First-principles data

* hexagonal InMo4C2As (P-6m2): r2SCAN-L calculated bandgap energy 0.0 eV
* CsBi2F7 (Cmmm), +1.5% uniaxial strain along [001]: PET-MAD-S 1.6 (machine-learned potential) wavenumber of the lowest-lying optical phonon at the Brillouin zone centre (negative if imaginary) -51.11 1/cm
* monoclinic Sn2CdI6 (C2/m): TASK (remark: doubtful) electron effective mass m* 0.55 mₑ
* monoclinic Al6NbTi (C2/m): GGA-PBEsol volume per atom 16 A^3/atom
* BeTlAlSe4 (I-4): GGA-PBEsol electron effective mass m* 0.13 mₑ
* monoclinic MgBa2B2O6 (C2/m): GGA-PBEsol volume per atom 12 A^3/atom; vs expt.: MgBa2B2O6 (R-3m): volume = 12.38 Å³/atom (diffraction)
* tetragonal Fe2Sr2OS2F2 (I4/mmm): MACE-MPA-0 (machine-learned potential) volume per atom 18 A^3/atom; vs expt.: volume = 16.32 Å³/atom (293 K, diffraction)
* ZnSnF6 (R-3), +3% biaxial strain in the (0001) plane, other dimensions held: GGA-PBEsol energy difference ΔE with respect to the unstrained lattice 2.454 meV atom⁻¹, mean in-plane stress σ∥ (positive = tensile) 0.895 GPa
* monoclinic ordered Mg0.75Cd0.25S0.25Se0.25Te0.5 (Cm), under an applied pressure of 1 GPa: HSEsol calculated bandgap energy 2.3 eV
* HfIrPdIn (F-43m): AM05 electronic DOS in a window of about ±0.2 eV centered on the Fermi energy 0.571 states/eV per atom, avg. Fermi velocity vF 4.815 10⁵ m/s
* trigonal AgAlTe2 (silver aluminum telluride) (P3m1): r²SCAN (remark: doubtful: the gap is so narrow that the bands may be inverted) electron effective mass m* 0.22 mₑ
* tetragonal GaMnNb (I4mm): r²SCAN (remark: doubtful: it relaxed to a cell whose proportions differ from the given one's by over 8%) magnetic moment per atom 0.5 Bohr magnetons per atom